Calculated properties

Gd2Ge2O7 (space group P1) by r2SCAN meta-GGA => log moment slope with log volume 0.01, hydrostatic bulk modulus 119 GPa
tetragonal Sc$_5$Co$_4$Rh (space group P4/mmm) by r2SCAN meta-GGA => log moment slope with log volume 2.01, hydrostatic bulk modulus 109 GPa
Ni3Rh2Pt4 (space group C2/m) by r2SCAN meta-GGA => log moment slope with log volume 1.92, hydrostatic bulk modulus 236 GPa
orthorhombic Gd$_2$Ti$_2$O$_7$ (space group Cmc2$_1$) by r2SCAN meta-GGA => log moment slope with log volume 0.03, hydrostatic bulk modulus 143 GPa; vs observed: Gd2Ti2O7 (Fd-3m): bulk modulus 176 GPa (high-pressure X-ray diffraction)
monoclinic MnAu$_6$Al$_2$ (space group C2/m) by r2SCAN meta-GGA => log moment slope with log volume 0.38, hydrostatic bulk modulus 130 GPa
tetragonal Cr$_5$P$_4$ (space group I4/m) by r2SCAN meta-GGA => log moment slope with log volume 1.59, hydrostatic bulk modulus 64.4 GPa
orthorhombic Sc$_3$AsS (space group Pnma) by r2SCAN meta-GGA => log moment slope with log volume 1.22, hydrostatic bulk modulus 87.4 GPa
monoclinic ZrCo$_3$Si$_2$ (space group C2/m) by r2SCAN meta-GGA => log moment slope with log volume 10.6, hydrostatic bulk modulus 176 GPa
tetragonal ScHf$_2$Co$_3$ (space group P4/mmm) by r2SCAN meta-GGA => log moment slope with log volume 1.54, hydrostatic bulk modulus 136 GPa
rhombohedral Ca$_2$Ni$_3$Pt (space group R$\bar{3}$m) by r2SCAN meta-GGA => log moment slope with log volume 5.91, hydrostatic bulk modulus 111 GPa
orthorhombic Nb$_8$Fe (space group Fmmm) by r2SCAN meta-GGA => log moment slope with log volume 3.36, hydrostatic bulk modulus 163 GPa
monoclinic V$_4$MnFe (space group C2/m) by r2SCAN meta-GGA => log moment slope with log volume 4.25, hydrostatic bulk modulus 103 GPa
orthorhombic Fe$_2$Rh$_2$Pt$_5$ (space group Fmmm) by r2SCAN meta-GGA => log moment slope with log volume 0.69, hydrostatic bulk modulus 243 GPa
CuRhVS4 (space group Imma) by r2SCAN meta-GGA => log moment slope with log volume 1.12, hydrostatic bulk modulus 110 GPa
orthorhombic Sr$_2$AuGa$_3$ (space group Pmm2) by r2SCAN meta-GGA => log moment slope with log volume -1.51, hydrostatic bulk modulus 46.2 GPa
TiVMoZn (space group P4mm) by r2SCAN meta-GGA => log moment slope with log volume 5.88, hydrostatic bulk modulus 152 GPa
orthorhombic Y$_6$Fe$_2$Ga (space group Immm) by r2SCAN meta-GGA => log moment slope with log volume 1.12, hydrostatic bulk modulus 54.2 GPa
Ba8Pd2Ag (space group C2/m) by r2SCAN meta-GGA => log moment slope with log volume 0.88, hydrostatic bulk modulus 13.2 GPa
trigonal MnRh$_3$Ga$_2$ (space group P$\bar{3}$m1) by r2SCAN meta-GGA => log moment slope with log volume 0.31, hydrostatic bulk modulus 202 GPa
tetragonal Ti$_2$FeNiPt$_2$Al$_2$ (space group P$\bar{4}$m2) by r2SCAN meta-GGA => log moment slope with log volume 1.62, hydrostatic bulk modulus 186 GPa
Cr2NiIr2 (space group C2/m) by r2SCAN meta-GGA => log moment slope with log volume 2.19, hydrostatic bulk modulus 217 GPa
MnCoAl12 (space group Amm2) by r2SCAN meta-GGA => log moment slope with log volume 7.59, hydrostatic bulk modulus 106 GPa
tetragonal MgVRhIr (space group P4mm) by r2SCAN meta-GGA => log moment slope with log volume -0.46, hydrostatic bulk modulus 168 GPa
cubic Tb$_4$FeGa$_6$Ge$_6$ (space group Im$\bar{3}$m) by r2SCAN meta-GGA (remark: 4f moments left out) => log moment slope with log volume 1.75, hydrostatic bulk modulus 82.6 GPa
hexagonal Sc$_2$ZrO (space group P6$_3$/mmc) by r2SCAN meta-GGA => log moment slope with log volume 0.93, hydrostatic bulk modulus 106 GPa
rhombohedral ScTi$_3$Fe$_8$ (space group R3m) by r2SCAN meta-GGA => log moment slope with log volume 1.06, hydrostatic bulk modulus 138 GPa
orthorhombic V$_{12}$AuGa$_3$ (space group Pmmm) by r2SCAN meta-GGA => log moment slope with log volume 4.06, hydrostatic bulk modulus 139 GPa
hexagonal EuGa$_2$ (space group P6/mmm) by r2SCAN meta-GGA => log moment slope with log volume 0.03, hydrostatic bulk modulus 48.6 GPa
orthorhombic Y$_5$Zr (space group Amm2) by r2SCAN meta-GGA => log moment slope with log volume 0.65, hydrostatic bulk modulus 46.3 GPa
tetragonal ScHfCo$_2$ (space group P4/mmm) by r2SCAN meta-GGA => log moment slope with log volume 1.68, hydrostatic bulk modulus 127 GPa
cubic Ti$_6$PtAu (space group Pm$\bar{3}$) by r2SCAN meta-GGA => log moment slope with log volume 3.76, hydrostatic bulk modulus 153 GPa
tetragonal CaRu$_2$Zn$_2$B (space group P4/mmm) by r2SCAN meta-GGA => log moment slope with log volume 9.63, hydrostatic bulk modulus 118 GPa